LiC5H3O2N4·2H2O (P1): calculated and measured properties

Volume: calculated: r2SCAN+rVV10 8.89 Å³/atom | measured: 9.40 Å³/atom (293 K, diffraction)